GeSb2Se2Te2 (R-3m) by SevenNet-l3i5 (machine-learned potential) → volume 28 Å³ per atom
Al2CGa (R-3m) by r2SCAN meta-GGA → volume 15 Å³ per atom
AgCuF2Pb2S2 (P-4m2) by DFT (PBEsol) → volume 17 Å³ per atom
Ca2MoO8Se (I-4) by HSE06 hybrid DFT → volume 13 Å³ per atom
Hf3O8Sn (R-3m) by PET-OMat-S (machine-learned potential) → volume 11 Å³ per atom
Ge2La4SSe (Cmmm), P = 0.5 GPa by r2SCAN meta-GGA → volume 29 Å³ per atom
HfZrB (P2/m), +0.8% biaxial strain in the (001) plane by r2SCAN meta-GGA → volume 17 Å³ per atom
AuGa (P21/m) by MACE-MPA-0 (machine-learned potential) → volume 18 Å³ per atom [experimental value: AuGa (Pnma): volume 17.14 Å³/atom (diffraction)]
Br3F (Cmc21), P = 6 GPa by optPBE-vdW → volume 22 Å³ per atom
Hf3LiO6 (Cm) by r2SCAN meta-GGA → volume 12 Å³ per atom
Ba5In (P4/mmm), -1% uniaxial deformation along [100] by DFT (PBEsol) → volume 51 Å³ per atom
HfVMo2N4 (P3m1) by r2SCAN meta-GGA → volume 10 Å³ per atom